DFT results

hexagonal Zr3N (zirconium nitride) (P6_322) | r2SCAN+SOC | V/N 18.3 Å³ per atom
monoclinic Cd2Li2Rb2SSe3 (C2) | DFT-PBEsol | V/N 25.5 Å³ per atom
cubic V-Co compound VCo (Pm-3m) | PET-OMat-S (machine-learned potential) | V/N 12.2 Å³ per atom
InGa4AlNP5 (Cm) | DFT-PBEsol | V/N 19.3 Å³ per atom
monoclinic Hf3ZrS8 (hafnium zirconium sulfide) (Pm) | rVV10 | V/N 23.1 Å³ per atom
rhombohedral LiNSTh (R-3m) | optB88-vdW | V/N 17.9 Å³ per atom
tetragonal Cl4Cs2F2Se (I4/mmm), +0.75% uniaxial strain along [110] | hybrid DFT (HSE06) | V/N 30.6 Å³ per atom
trigonal W3MoAl2C2 (tungsten molybdenum aluminum carbide) (P3m1) | r2SCAN+SOC | V/N 13.2 Å³ per atom
rhombohedral Ca2IP (R3m) | DFT-PBEsol | V/N 29.0 Å³ per atom; vs observed: Ca2IP (R-3m): volume = 29.75 Å³/atom (diffraction)
orthorhombic C2SiVW2 (Amm2) | MACE-MPA-0 (machine-learned potential) | V/N 11.9 Å³ per atom
hexagonal Rb-Zn-Bi compound RbZnBi (P-6m2) | DFT-PBEsol | V/N 35.4 Å³ per atom
tetragonal SSe2Sn4Te (P4mm) | PET-MAD-S 1.6 (machine-learned potential) | V/N 28.9 Å³ per atom
tetragonal Hf-Rh-Ag-Au compound Hf8Rh2AgAu (I4/mmm) | DFT (LDA) | V/N 18.5 Å³ per atom
tetragonal BrClSr (P4/mmm), 2 + 2 superlattice | DFT (r2SCAN) | V/N 31.2 Å³ per atom
ThOsH6 (R-3m) | SevenNet-l3i5 (machine-learned potential) | V/N 9.0 Å³ per atom
orthorhombic BGa3In2N6 (Pmm2) | hybrid DFT (HSE06) | V/N 11.5 Å³ per atom
tetragonal Ru4Zn2GaGe (ruthenium zinc gallium germanide) (P4/mmm) | optB88-vdW | V/N 13.8 Å³ per atom
Fe5CoAl3Si3 (Imm2) | DFT (r2SCAN) | V/N 10.7 Å³ per atom
Sc2Al2AsS3 (Imm2) | DFT-PBEsol | V/N 17.7 Å³ per atom
ZrSiO4 (I-4m2) | DFT-PBEsol | V/N 11.4 Å³ per atom; vs observed: ZrSiO4 (I41/amd): volume = 10.90 Å³/atom (diffraction)
tetragonal K2Na2OSe (P4mm), -0.8% biaxial strain in the (100) plane | vdW-DF-cx | V/N 22.5 Å³ per atom
hexagonal Ba-Ag-Sn compound BaAgSn (P6_3/mmc) | DFT-PBEsol | V/N 31.3 Å³ per atom
tetragonal Ti-Nb-Ru compound TiNbRu6 (P4/mmm) | OFR2 | V/N 14.1 Å³ per atom
monoclinic KRbS4Sb2 (C2) | hybrid DFT (HSE06) | V/N 32.3 Å³ per atom